Calculations on GdGaO3 (space group R-3c, rhombohedral) with SevenNet-0 (machine-learned potential) yield an atomic volume of 11.6 Å^3/atom.
With LDA, we obtain for GaAlNAs (space group P3m1, trigonal) an atomic volume of 16.2 Å^3/atom.
With PET-OMat-S+D3(BJ) (machine-learned potential), we obtain for ordered Ge0.5Si0.5O2 (space group P21, monoclinic) an atomic volume of 14.1 Å^3/atom.
With PET-OMAD-S (machine-learned potential), we obtain for rhombohedral Al4C3 (space group R-3m, rhombohedral) (uniaxial strain ε = +2% along [0001]) an atomic volume of 11.7 Å^3/atom. In the lab, unstrained Al4C3 (R-3m) shows a volume of 11.42 Å³/atom (diffraction).
With r2SCAN+D3(BJ), we obtain for MgSnN2 (space group P3m1) (-3% biaxial strain in the (0001) plane) an atomic volume of 13.3 Å^3/atom.
With LDA, we obtain for Ni4In7Sb (space group R3m, rhombohedral) an atomic volume of 18.7 Å^3/atom.
With r²SCAN, we obtain for Cd2ZnSeTe2 (space group Imm2, orthorhombic) (+2% (100) biaxial strain) an atomic volume of 31.5 Å^3/atom.
With r2SCAN+D3(BJ), we obtain for MoSnSi (space group P3212) an atomic volume of 16.2 Å^3/atom.